| formula | symmetry | system | functional | result | measured |
|---|---|---|---|---|---|
| lanthanum iron oxide | #167 | started as R-3c | PBE | total magnetic moment per atom 0.64 μ_B/atom | LaFeO3 (orthorhombic perovskite, Pnma): saturation moment per atom 0.0088 μB (single crystal, in a saturating field, weak ferromagnetic moment of canted antiferromagnet, bulk) |
| ordered Ge₀.₅Si₂.₅C | #25 | -0.5% biaxial strain in the (001) plane | PBE | maximum first-shell Si–neighbour separation r_max 2.312 Å; strain along the (001) plane normal 0.435 % | - |
| CoNi₃Si₈ | #221 | +1.5% biaxial strain in the (001) plane | MACE-MPA-0 (machine-learned potential) | strain energy 3.464 meV per atom; mean biaxial stress (tension positive) 2.748 GPa | - |
| Al₃V₃N₈ | #6 | +1.5% biaxial strain in the (100) plane | PBEsol | a-axis length 7.442 Å; b lattice parameter 3.223 Å; length of lattice vector c 7.908 Å; density 3.437 g/cm3; nearest-neighbor distance averaged over all atoms 1.808 Å; d_min(V–first shell) 1.711 Å | - |
| rock-salt lead monoselenide | - | +0.8% biaxial strain in the (001) plane | HSE06 | calculated energy band gap 0.93 eV | unstrained PbSe (Fm-3m): band gap 0.26 eV (295 K, optical absorption edge) |
| ordered W₀.₅Mo₀.₅S₂ | - | 2D slab, +3% uniaxial strain in its plane, at right angles to a shortest lattice vector | vdW-DF | calculated min. direct gap 1.495 eV | - |
| TiMoN2 | Pmm2 | - | PBEsol | density 7.423 g/cm3; nearest-neighbor distance averaged over all atoms 2.130 Å; a-axis length 2.752 Å; b lattice parameter 2.845 Å; length of lattice vector c 4.910 Å; mean bond length between the Mo site and its 6 nearest neighbours 2.146 Å | - |
| W₃Hf₅Si₆Ge₂ | #25 | +2.4% uniaxial strain along [010] | PBE | calculated energy band gap 0.00 eV | - |